r²SCAN gives La₃Bi₂Te (C2/m, No. 12) a V/N of 36.0 Å^3/atom.

Boltzmann equation in the hybrid HSE06, with Li's mass set to 69.7 gives Li₃BiS₃ (R3̄, No. 148) (temperature: 300, mass of: Li, mass: 69.7) an average lattice thermal conductivity at 300 K from the Boltzmann transport equation (HSE06, mass of one element changed) of 1.24 W/(m·K), a largest principal value of the HSE06 BTE lattice thermal conductivity tensor at 300 K after mass substitution on one element of 1.26 W/(m·K), a smallest principal value of the HSE06 BTE lattice thermal conductivity tensor at 300 K with the mass of one element artificially altered of 1.23 W/(m·K), a lattice thermal conductivity anisotropy ratio κ_max/κ_min at 300 K (BTE, HSE06, one element's mass changed) of 1.03, a HSE06-BTE mean phonon thermal conductivity κph at 300 K with no isotope disorder and the mass of one element substituted of 1.25 W/(m·K) and a HSE06-BTE average phonon linewidth normalized by frequency at 300 K with mass substitution on one element of 6.60 %.

r²SCAN gives Ba₂ZnSb₂ (Ibam, No. 72) a ρ of 5.35 g/cm3, a decomposition energy (negative if stable) of -64 meV per atom and an E_coh of 3.20 eV per atom.

r²SCAN predicts that a (010)-oriented SrTi₂O₅ surface (Cmcm, No. 63) has a surface energy σ of 0.68 J/m^2.

r²SCAN+rVV10 gives InGa₂Sb₃ (Cc, No. 9) a lattice thermal conductivity along the a axis at 300 K from the Boltzmann transport equation with r2SCAN of 14.13 W/(m·K), a lattice thermal conductivity along the b axis at 300 K (BTE, r2SCAN) of 12.56 W/(m·K), a c-axis κ_lat at 300 K from first-principles Boltzmann transport (r²SCAN) of 13.36 W/(m·K), a κ-weighted median phonon MFP (r2SCAN, BTE, 300 K) of 343.6 nm, a directionally averaged lattice thermal conductivity κl at 300 K for a monoisotopic composition (Peierls–Boltzmann equation, r2SCAN) of 13.43 W/(m·K) and a proportion of heat-carrying phonon scattering due to four-phonon interactions in an r2SCAN BTE calculation at 300 K of 13.9 %.

strained cells' levels (r²SCAN, without spin-orbit coupling) predicts that CdGaSbS (R3m, No. 160) has an electron deformation potential of 4.4 eV.

r²SCAN+rVV10 gives Lu₇Ni₂Te₂ (Imm2, No. 44) a V/N of 24.0 Å^3/atom. Measurements on it find a volume of 24.54 Å³/atom (diffraction).

r²SCAN predicts that Ag₂PSe₄ (I4̄2m, No. 121) has a V/N of 27.1 Å^3/atom.

r²SCAN gives Li₃Sc₅S₈ (R3̄m, No. 166) a ρ of 2.96 g/cm3, a decomposition energy (negative if stable) of -5 meV per atom, an E_coh of 5.10 eV per atom and an electronic DOS g(EF) of 0.25 per eV per atom.

r²SCAN+rVV10 predicts that Na₂Mg₅In₃ (I4/mmm, No. 139) has a ρ of 3.36 g/cm3, a decomposition energy (negative if stable) of 25 meV per atom, an E_coh of 2.04 eV per atom and an electronic DOS g(EF) of 0.28 per eV per atom.

r²SCAN+D4 predicts that NbTe₅ (Cmcm, No. 63) has a compression modulus of 21 GPa.

r²SCAN gives HfZrTi₂Sb₂ (I4mm, No. 107) an E_form of -0.66 eV per atom.

r²SCAN+rVV10 predicts that a (102)-oriented Na₂AsTe₂ surface (P2₁2₁2₁, No. 19) has a surface energy σ of 0.33 J/m^2.

r²SCAN+rVV10 predicts that a (210)-oriented zinc-blende AlSb surface has a surface energy σ of 0.98 J/m^2.

r²SCAN+rVV10 predicts that Rb₂As₃ (Fmmm, No. 69) has a shear elastic modulus of 8 GPa and a Young's modulus of elasticity of 20 GPa.

r²SCAN, with independent particles gives La₃Co₂Sn₇ (Cmmm, No. 65) a k_film(193 nm) of 2.32 and a thin-film refractive index (n) at λ = 193 nm of 1.15.

r²SCAN, for the best-conducting or the mean polarisation gives HfSiSe (P4/nmm, No. 129) (remark: above a zero of ε1 at 1.51 eV that is too damped to count) an energy of the lowest-lying plasmon mode for the most conducting or the mean polarization of 19.73 eV.

r²SCAN+rVV10 with independent particles and G0W0's gap gives MgZn₂S₃ (Cmc2₁, No. 36) (gap: G0W0, wavelength: 589, thickness: 500) a polarization anisotropy of the absorption onset of 0.02 eV, an α at λ = 589 nm of 0.00 per μm, a maximum theoretical power conversion efficiency (PCE) of a solar absorber layer 500 nm thick of 0.0 %, an independent-particle electronic dielectric constant of 4.51 and a V-number of 26.8.

r²SCAN gives ScPtCu₂ (Pmmn, No. 59) an E_form of -0.61 eV per atom.

Meep, on r²SCAN predicts that Fe8Ir (R-3) has a polarization extinction ratio (PER) of the wire grid at 248 nm of 22.7 dB and a wire-grid transmittance T at λ = 248 nm of 48 %.

r²SCANh gives Al₅As₃Se₃ (Pmm2, No. 25) a low-frequency dielectric constant of 8.8.

r²SCAN+D4 gives Bi4Te5S (Cm) a V/N of 34.0 Å^3/atom.

r²SCAN+rVV10 gives Ag6MnCl12 (R-3) (remark: the magnetic order is undecided) a net magnetization of 0.07 μB per atom.

r²SCAN+rVV10 predicts that Ag₇Sn (P6̄m2, No. 187) has a net magnetization of 0.00 μB per atom.

r²SCAN predicts that Ba₂YMn₃O₇ (Pmmm, No. 47) has a ρ of 6.00 g/cm3, a decomposition energy (negative if stable) of 15 meV per atom, an E_coh of 5.59 eV per atom and an electronic DOS g(EF) of 0.11 per eV per atom.

r²SCAN gives NiRhB (C2/m, No. 12) a compression modulus of 258 GPa.

HSE06, with r²SCAN's spin-orbit correction predicts that GeSe₂ (I4̄2d, No. 122) has a calculated absorber energy bandgap (Eg) in the photodiode of 2.49 eV.

r²SCAN+U gives Mg5VO6 (C2/m) a frequency of the lowest-lying optical mode of 269 cm^-1.

r²SCAN gives Sc₂Mg₂Hf (I4/mmm, No. 139) an E_form of -0.03 eV per atom.

r²SCAN predicts that a (010)-oriented PrRe₄Si₂ surface (Cmmm, No. 65) has a surface energy σ of 1.57 J/m^2.

r²SCAN gives Zr₃ZnC (Cmcm, No. 63) a 300 K resistivity of 8-nm-wide square nanowires from r2SCAN, corrected for spin-orbit interaction where applicable of 41.7 uOhm cm, a Drude relaxation time at 300 K (r2SCAN, with any spin-orbit correction) of 8.1 fs, a phonon contribution to the resistivity at 77 K from Ziman's formula with the r2SCAN functional and any spin-orbit coupling (SOC) correction of 9.62 uOhm cm, an ωp (r2SCAN + SOC correction, if any) of 3.15 eV, a r2SCAN phonon-limited temperature coefficient of resistivity α at 300 K with any correction for spin-orbit coupling of 0.371 % per K and a resistivity anisotropy ρ_max/ρ_min of 2.79.

HSE predicts that LiMoS₂ (P1̄, No. 2) has a calculated VBM–CBM gap of 1.62 eV.